K3SmAs2S8 (C2/c), on the r2SCAN+rVV10 structure by DD-r2SCANH (remark: 4f levels left out) -> calculated band-gap energy 3.64 eV; vs observed: band gap = 2.2 eV (UV/vis/NIR spectroscopy)
cubic RbBH4 (F-43m) by B3LYP -> calculated band-gap energy 7.79 eV
CuN3 (I41/a) by revPBE+D3 -> calculated band-gap energy 1.12 eV; vs observed: band gap = 4.17 eV
TlTaS3 (Pnma, No. 62), r2SCAN-optimized structure by PBEsol with ACBN0's U's -> calculated band-gap energy 0.65 eV; vs observed: band gap = 0.78 eV (chain structure of edge-sharing double octahedra, powder, optical measurement)
CsCuS6 (P-1, No. 2) by r2SCAN0 -> calculated band-gap energy 3.00 eV; vs observed: band gap = 2.2 eV
K3Nb2AsSe11 (Cc, No. 9), r2SCAN+rVV10 optimized structure by PBEsol+DMFT at 600 K with a fixed double counting, paramagnetic -> calculated band-gap energy 1.40 eV
praseodymium orthoaluminate (PrAlO3) (R-3c, No. 167) by HSEsol (remark: 4f levels left out) -> calculated band-gap energy 5.47 eV
K2AgVS4 (Fddd, No. 70), r2SCAN+rVV10 optimized structure by B3LYP -> calculated band-gap energy 2.69 eV